Calculated properties

* AuIn3 (I4/mmm): PBEsol (remark: doubtful) mean nearest-neighbor separation 3.156 angstrom, c-axis lattice parameter 8.936 angstrom
* LiScTaS4 (P2/m): SevenNet-l3i5 (machine-learned potential) K0 43 GPa
* BaSrFe4 (C2221): PBE unit cell dimension a 8.989 angstrom, unit cell dimension b 9.166 angstrom, c-axis lattice parameter 6.253 angstrom
* anti-ThCr2Si2-type Er2BiO2, at 8 GPa: PBEsol spin polarization P close to the Fermi level -95.33 %, largest atomic spin magnetic moment 2.711 μB
* Ca3Al2N4 (C2/c): PBEsol harmonic average of the effective mass of holes over crystal directions 0.778 m_e
* CrMoCN (P3m1), +2% biaxial strain in the (0001) plane: PBEsol cell volume per atom 11 Å3/atom
* Li2Mn3AlO8 (P2/c): r2SCAN largest atomic spin magnetic moment 3.770 μB
* Sn2GeSiO8 (Pm), +1.5% biaxial strain in the (001) plane: MACE-MPA-0 (machine-learned potential) strain energy per atom 4.489 meV atom⁻¹, mean biaxial stress (tension positive) 4.457 GPa
* Na2MnZnSb2 (P-4m2), +3% biaxial strain in the (001) plane: SevenNet-0 (machine-learned potential) strain energy per atom 4.556 meV atom⁻¹, mean biaxial stress (tension positive) 0.904 GPa
* MgZnSe2 (R-3m), at 1.5 GPa: HSE06@PBE calculated minimum direct energy gap 1.492 eV
* WSi3O8 (C2): PBEsol unit cell dimension a 7.904 angstrom, unit cell dimension b 6.240 angstrom, c-axis lattice parameter 7.983 angstrom, crystal density 3.342 g/cm^3, mean nearest-neighbor separation 1.644 angstrom, angle between the a and c axes of the conventional cell 91.32 degrees
* tetragonal BaO2 (I4/mmm), +2% uniaxial strain along [100]: WC conduction-band effective mass 0.55 m_e
* In3GaSe3S (P3m1), +1.6% uniaxial strain along [11-20]: PBE+D3(BJ) unit cell dimension a 3.928 angstrom, c-axis lattice parameter 16.27 angstrom, crystal density 5.166 g/cm^3, mean nearest-neighbor separation 2.584 angstrom, min. Ga–1NN distance 2.521 angstrom, longest Ga bond length in the first coordination shell 2.625 angstrom
* Mg8S7Se (P3m1), +0.5% uniaxial strain along [0001]: PBE conduction-band effective mass 0.25 m_e
* Fe2Rh3In (P-3m1): PBEsol cell volume per atom 14 Å3/atom
* Sc5AlN6 (P-6m2): HSE06 calculated minimum direct energy gap 2.664 eV
* CSiO4 (P-3m1): PBE+U (remark: doubtful) harmonic average of the effective mass of holes over crystal directions 1.228 m_e
* ScGaN2 (P4/mmm): PBE isotropic shear modulus μ (Hill approximation) 130.2 GPa, Young's modulus (Voigt–Reuss–Hill average) 317.9 GPa, elastic stiffness constant C11 396.7 GPa, elastic stiffness constant C12 52.99 GPa, elastic stiffness constant C13 125.6 GPa, elastic stiffness constant C33 305.9 GPa
* Hf2CN (Pm): optB88-vdW density of electronic states g(E) within roughly 0.4 eV on either side of the Fermi level 0.218 states/eV per atom
* Pb2BiNbO6 (Amm2), +1% uniaxial strain along [001]: PBE calculated electronic band gap 1.9 eV
* MgCoIr3O8 (P63mc): r2SCAN magnetization M 0.2 Bohr magnetons per atom
* TiTaN2 (P-6m2), at 4 GPa: PET-OMat-S (machine-learned potential) cell volume per atom 10 Å3/atom
* Co4FePt3 (I4/mmm), +3% biaxial strain in the (001) plane: PBE magnetization M 1.4 Bohr magnetons per atom
* NbO2 (R-3m): rev-vdW-DF2 cell volume per atom 12 Å3/atom; vs measured: NbO2 (I41/a): volume 11.72 Å³/atom (diffraction)
* ThAu2 (P6/mmm), at 3 GPa: r2SCAN cell volume per atom 22 Å3/atom; vs measured: ThAu2 (P6/mmm) at ambient pressure: volume 22.25 Å³/atom (diffraction)
* HfNi5 (F-43m): SevenNet-0 (machine-learned potential) cell volume per atom 12 Å3/atom
* TiPt2Se6 (P-3m1): GFN1-xTB (tight binding) cell volume per atom 19 Å3/atom
* V2O3 (Pnma): PBE crystal density 5.275 g/cm^3, mean nearest-neighbor separation 2.009 angstrom, unit cell dimension a 7.240 angstrom, unit cell dimension b 2.730 angstrom, c-axis lattice parameter 9.550 angstrom, mean distance between the vanadium site and the 7 closest atoms 2.105 angstrom; vs measured: V2O3 (R-3c): density 4.87 g/cm³ (293 K)
* CdCu3S4 (Amm2): PBEsol density of electronic states g(E) within roughly 0.2 eV on either side of the Fermi level 0.788 states/eV per atom
* PdCo3Ge2Si2 (Pm): PBE cell volume per atom 13 Å3/atom
* InGa3Se3S (P3m1), at 3 GPa: r2SCAN+D3(BJ) harmonic average of the effective mass of holes over crystal directions 0.267 m_e
* BN (P-6m2): GLLB-SC calculated electronic band gap 7.2 eV; vs measured: optical gap 6.04 eV (deep-UV cryogenic micro-photoluminescence of the exciton)